DFT (r2SCAN) predicts that Al<sub>2</sub>Co in P-3m1 has a calculated E<sub>gap</sub> of 0.00 eV.

HSE06@PBE predicts that InGa<sub>2</sub>N<sub>3</sub>(100) in Cmc2<sub>1</sub> (14.9 Å thick film) has a calculated E<sub>gap</sub> of 2.27 eV.

PW91 predicts that the (010) surface of PtNiGe2 in Pmn21 (16.7 Å film) has a calculated E<sub>gap</sub> of 0.00 eV.

DFT (LDA) predicts that wurtz-stannite Li<sub>2</sub>CdGeO<sub>4</sub> has a calculated E<sub>gap</sub> of 2.48 eV.

DFT (r2SCAN) predicts that ScAlO3 in R32 has a calculated E<sub>gap</sub> of 5.05 eV.

PBE+D3(BJ) predicts that Bi<sub>3</sub>SbTe<sub>6</sub> in Pm has a calculated E<sub>gap</sub> of 0.17 eV.

DFT (r2SCAN) predicts that TiNiCd in P-62m (remark: doubtful: it relaxed to a cell whose proportions differ from the given one's by over 8%) has a calculated E<sub>gap</sub> of 0.00 eV.

HSE06@PBE predicts that a (11-20) film of CdHgTe2 (about 7 Å thick ({110} on the underlying cubic axes)) has a calculated E<sub>gap</sub> of 1.61 eV.

optB88-vdW predicts that Li2InGaSe4 in Pm (remark: doubtful: the gap is so narrow that the bands may be crossed or inverted) has a calculated E<sub>gap</sub> of 0.02 eV.

Experimentally, WS2 (P63/mmc) has a band gap of 2.38 eV (nanostructure, 1 layer, 300 K, scanning tunnelling spectroscopy). r2SCAN+rVV10 gives a 2D sheet of WS<sub>2</sub> in P6<sub>3</sub>/mmc (1-layer-thick film) a calculated E<sub>gap</sub> of 2.05 eV.

PBE+D3 gives a 2D sheet of BiSbTe<sub>3</sub> in P2/m (N = 2 layers) a calculated E<sub>gap</sub> of 0.40 eV.

HSEsol predicts that ordered ZnS<sub>0.5</sub>Se<sub>0.5</sub>(10-10) in P6<sub>3</sub>mc (6.8 Å thick film) has a calculated E<sub>gap</sub> of 2.61 eV.

DFT-PBE gives Al<sub>2</sub>BAs<sub>3</sub> in P3m1 a calculated E<sub>gap</sub> of 0.39 eV.

In the lab, PbSe (Fm-3m) shows a band gap of 0.27 eV (approximate). hybrid DFT (HSE06) gives rocksalt PbSe in Fm-3m a calculated E<sub>gap</sub> of 0.90 eV.

revPBE gives a (110)-oriented slab of AlSb (~8 Å thick, outermost Sb replaced by P) a calculated E<sub>gap</sub> of 0.00 eV.

DFT-PBE gives a 2D sheet of PtZnO<sub>2</sub> in P4/nmm (N = 2 layers) a calculated E<sub>gap</sub> of 0.66 eV.

hybrid DFT (HSE06) predicts that a 2D sheet of BiSbSe<sub>3</sub> in R3m (1-layer-thick film) has a calculated E<sub>gap</sub> of 1.21 eV.

Measurements on bulk LiNbO3 (R3c) find an optical gap of 3.9 eV (single crystal). HSE06@PBE predicts that the (11-20) surface of ferroelectric LiNbO3 in R3c (5.1 Å film) has a calculated E<sub>gap</sub> of 5.51 eV.

HSE03 gives LaAuO<sub>2</sub> in R-3m a calculated E<sub>gap</sub> of 3.65 eV.

B3LYP predicts that ordered Si<sub>0.75</sub>Ge<sub>0.25</sub> in P-4m2 has a calculated E<sub>gap</sub> of 1.60 eV.

HSE06@PBE gives Cd<sub>2</sub>ZnS<sub>2</sub>Se(010) in Imm2 (8.3 Å thick film) a calculated E<sub>gap</sub> of 2.31 eV.

DFT-PBEsol predicts that Mg<sub>3</sub>Cu<sub>5</sub> in C222 has a calculated E<sub>gap</sub> of 0.00 eV.

Experiment gives bulk ZnS (zincblende, F-43m) a band gap of 3.66 eV (300 K, direct). PBEsol+D3 gives the (110) face of sphalerite (ZnS) (9.5 Å thick film) a calculated E<sub>gap</sub> of 2.38 eV.

In the lab, Si0.5Ge0.5 (alloy, amorphous) shows an optical gap of 1.45 eV (film, hydrogenated a-Si,Ge:H, about 50 at.% Ge, glow discharge, Tauc plot). WC gives the (110) surface of zinc-blende SiGe in F-43m (5.9 Å film, hydrogen-capped) a calculated E<sub>gap</sub> of 1.44 eV.

MS2 predicts that Rb<sub>2</sub>Au<sub>2</sub>IBr<sub>5</sub> in P1 has a calculated E<sub>gap</sub> of 0.39 eV.

In experiments on bulk Te (trigonal, P3121), the band gap is 0.32 eV (quoted from earlier literature). HSEsol gives trigonal Te(0001) in P3<sub>1</sub>21 (15.9 Å thick film) a calculated E<sub>gap</sub> of 0.00 eV.

DFT (r2SCAN) predicts that orthorhombic Pb4SSeTe2 in Pmm2, no. 25 has a calculated E<sub>gap</sub> of 0.74 eV.

r2SCAN+D3(BJ) gives ZrTi3N4 in C2/m a calculated E<sub>gap</sub> of 0.00 eV.

DFT-PBEsol predicts that TiTaO<sub>4</sub> in Pmn2<sub>1</sub> has a calculated E<sub>gap</sub> of 0.00 eV.

As measured, Ga2AlN3 (alloy, P63mc) has a band gap of 4.09 eV (film, photoluminescence peak). PBE0@PBE gives Ga2AlN3 in Immm a calculated E<sub>gap</sub> of 3.27 eV.

PBE0@PBE predicts that In<sub>3</sub>Al<sub>2</sub>GaZn<sub>3</sub>O<sub>12</sub> in Cm has a calculated E<sub>gap</sub> of 4.13 eV.

In experiments on bulk GaAs (zincblende, F-43m), the band gap is 1.43 eV. HSE06@PBE gives wurtzite GaAs(10-10) (13.8 Å thick film) a calculated E<sub>gap</sub> of 1.60 eV.